Calculated properties

B2 AuZn | PBE+D4 | elastic constant C44 57.73 GPa | Poisson's ratio (Hill average) 0.415; vs observed: C44 66.6 GPa (single crystal, 0 K, resonant ultrasound spectroscopy)
tetragonal Ge1 O2 Zn1 [P4/nmm] | WC | density of states within about 0.2 eV of the Fermi level 0.150 states/eV per atom